MnPSe3 (space group R-3) by revPBE+D3 (remark: D3 may have made this false) -> spin moment of Mn 4.12 μB; vs expt.: ordered moment = 4.666 μB (layered rhombohedral, powder, for Mn, 15 K, neutron magnetic PDF)
Zn2MoO4(TeO3) (space group P21, #4) by r2SCAN+D3 (remark: D3 may have made this false) -> lattice constant a 5.152 Å, lattice constant b 8.296 Å, lattice constant c 7.212 Å, cell angle β 98.99 degrees
Li2ZnSnSe4 (space group Pc, #7) by PBE+D3 -> lattice constant a 6.674 Å, lattice constant b 7.009 Å, lattice constant c 10.596 Å, cell angle β 128.95 degrees; vs expt.: a = 6.685, b = 7.03 Å (single crystal, 296 K, single-crystal X-ray diffraction, on the paper's own axes)
beta-germanium disulfide, cell and ions relaxed in r2SCAN+rVV10 by G0W0@r2SCAN, plus r2SCAN's shift by spin-orbit coupling -> calculated least direct gap 4.10 eV
bromellite (beryllium oxide) by revPBE+D3 (remark: without LO-TO splitting) -> highest zone-center phonon 884 cm⁻¹; vs expt.: highest zone-centre phonon = 1097 cm⁻¹ (bromellite, Raman)
BaHgS2 (space group Pmc21), on the r2SCAN+rVV10 structure by HISS -> calculated band gap 2.3 eV
NdIr2 (space group Fd-3m) by PBE -> lattice constant a 7.692 Å; vs expt.: a = 7.605 Å (diffraction)
Mn5Si3-type Zr5Si3 by r2SCAN -> formation energy -0.9 eV per atom; vs expt.: formation enthalpy = -613 kJ/mol
La3LuSe6 (space group Pnnm, #58) by r2SCANh -> calculated least direct gap 1.23 eV; vs expt.: band gap = 1.26 eV (powder, diffuse reflectance)
7M weberite calcium pyrotantalate by revPBE (remark: of the electrons alone, at long wavelengths) -> refractive index 2.14, birefringence 0.0196
CrB-type yttrium monosilicide (space group Cmcm, #63) by RPBE -> volume 22 Å³ per atom
K2CuGa3Se6 (space group C2/c) by optB86b-vdW -> lattice constant a 11.061 Å, lattice constant b 11.080 Å, lattice constant c 20.799 Å, cell angle β 97.70 degrees
tetragonal thallium monoselenide by HSEsol -> volume 28 Å³ per atom; vs expt.: volume = 28.02 Å³/atom (diffraction)
tetragonal BiOCl (space group P4/nmm) by HSEsol -> calculated band gap 3.5 eV; vs expt.: band gap = 3.44 eV (tetragonal, powder, UV-vis diffuse reflectance)
powellite (calcium molybdate) by revPBE (remark: of the electrons alone, at long wavelengths) -> refractive index 1.93, birefringence 0.00165; vs expt.: refractive index = 2 (powellite), size of the birefringence = 0.011 (powellite, at 589 nm)
palmierite-type strontium phosphate by r2SCAN+D3 -> isotropic shear modulus 53.2 GPa, isotropic Young's modulus 136 GPa, isotropic Poisson's ratio 0.276, elastic constant C11 167 GPa, elastic constant C12 66.9 GPa, elastic constant C13 58.1 GPa
β-MgMoO4 (space group C2/m) by B3LYP -> calculated band gap 5.6 eV; vs expt.: band gap = 4.97 eV (single crystal, optical absorption edge)
NaAlGe (space group P4/nmm, #129) by HSE06 -> formation energy -0.2 eV per atom
3C-silver by rVV10 -> bulk modulus 93 GPa; vs expt.: bulk modulus = 100 GPa (fcc)
samarium scandate (SmScO3) (space group Pnma, #62), r2SCAN-D4 optimized structure by r2SCAN -> electronic permittivity 4.47
Cs2AgVS4 (space group Fddd, #70) by r2SCAN+D4 -> volume 31 Å³ per atom; vs expt.: volume = 30.87 Å³/atom (diffraction)
half-Heusler LuPtBi by B3LYP -> lattice constant a 6.724 Å; vs expt.: a = 6.578 Å (single crystal, X-ray diffraction)
filled skutterudite CeFe4P12 by AM05 -> magnetic moment 0.0 μB per atom
rock-salt europium selenide (space group Fm-3m, #225) by HSEsol -> TO phonon at Γ 127 cm⁻¹; vs expt.: zone-centre TO phonon = 130 cm⁻¹ (cubic, 4.2 K, Raman scattering)
sinoite (disilicon dinitride oxide) by revPBE+D3 -> lattice constant a 8.885 Å, lattice constant b 5.454 Å, lattice constant c 4.843 Å; vs expt.: a = 8.872, b = 5.492, c = 4.849 Å (diffraction, on the paper's own axes)
A15 trichromium silicide by revPBE+D3 -> calculated band gap 0.0 eV; vs expt.: band gap = 0 eV (A15, metallic, no gap)
cubic nickel oxide by revPBE+D3 (remark: D3 may have made this false) -> electronic permittivity 15.9; vs expt.: electronic permittivity = 5.43
buetschliite (K2Ca(CO3)2) by BLYP -> volume 15 Å³ per atom; vs expt.: volume = 13.83 Å³/atom (diffraction)
cesium bismuth telluride (CsBi4Te6) (space group C2/m, #12) by r2SCAN+D4 -> lattice constant a 52.212 Å, lattice constant b 4.408 Å, lattice constant c 14.606 Å, cell angle β 101.02 degrees; vs expt.: a = 51.92, b = 4.402, c = 14.512 Å (single crystal, 293 K, single-crystal X-ray diffraction, on the paper's own axes)
Cs2SnP2Se6 (space group P21/c, #14), cell and ions relaxed in r2SCAN+rVV10 by PBE0 -> calculated least direct gap 3.40 eV; vs expt.: band gap = 2.06 eV (monoclinic)
double perovskite Ca2InNbO6 by B3LYP (remark: of the electrons alone, at long wavelengths) -> refractive index 2.04, birefringence 0.0218
KAl3(SO4)2(OH)6 (space group R-3m) by SCAN -> volume 9 Å³ per atom; vs expt.: volume = 9.42 Å³/atom (diffraction)